Calculated properties

When lanthanum ditelluride (space group C2/m) is calculated with r²SCAN, the cell volume per atom is 37 Å³/atom. As measured, LaTe2 (P4/nmm) has a volume of 31.74 Å³/atom (diffraction).
We ran r²SCAN on BaAl₂As₂ (space group R3̄m) and found that its cell volume per atom is 26 Å³/atom.
When lanthanum monoxide (space group Fddd) is calculated with optPBE-vdW, the cell volume per atom is 25 Å³/atom.
We ran r²SCAN+D3(BJ) on HfV2S2Se3Te (space group Cm) and found that its cell volume per atom is 22 Å³/atom.
We ran PBEsol on MgCd₂S₃ (space group I4̄m2) (uniaxial [001] strain of +1%) and found that its cell volume per atom is 24 Å³/atom.
We ran SG4 on Y10PN (space group P2/m) (+3% biaxial strain in the (001) plane) and found that its cell volume per atom is 29 Å³/atom.
When Sr₂MnSeO₆ (space group I4/m) is calculated with PBEsol (remark: not the ground state), the cell volume per atom is 12 Å³/atom.
When hexagonal gallium(II) sulfide (uniaxial [0001] strain of -2.25%) is calculated with r²SCAN+D3(BJ), the cell volume per atom is 21 Å³/atom. Experiment gives unstrained GaS (P63/mmc) a volume of 21.57 Å³/atom (diffraction).
We ran Tersoff (force field) on Ge₃Si (space group R3m) (+2% biaxial strain parallel to (0001)) and found that its cell volume per atom is 23 Å³/atom.
When HfCoNiSi3 (space group R3m) (at 4 GPa) is calculated with r²SCAN-L, the cell volume per atom is 14 Å³/atom.
When CdHgS₂ (space group C2) (+2.4% biaxial strain parallel to (010)) is calculated with PBEsol, the cell volume per atom is 22 Å³/atom.
When sodium thioantimonate (space group P4̄3m) is calculated with HSE06, the cell volume per atom is 29 Å³/atom. Measurements on Na3SbS4 (P-421c) find a volume of 23.39 Å³/atom (diffraction).
We ran LDA on AgBi₂AsS₂ (space group I4̄m2) (under 1 GPa) and found that its cell volume per atom is 26 Å³/atom.
We ran r²SCAN on hexagonal lanthana (space group P3̄m1) (uniaxial [11̄00] strain of +2%) and found that its cell volume per atom is 16 Å³/atom. Measurements on unstrained La2O3 (Ia-3) find a volume of 18.62 Å³/atom (diffraction).
When MgCdSe₂ (space group R3m) is calculated with HSE06, the cell volume per atom is 28 Å³/atom.
When NbPt₂ (space group Immm) is calculated with PBEsol, the cell volume per atom is 16 Å³/atom. When it is measured, the volume is 15.60 Å³/atom (diffraction).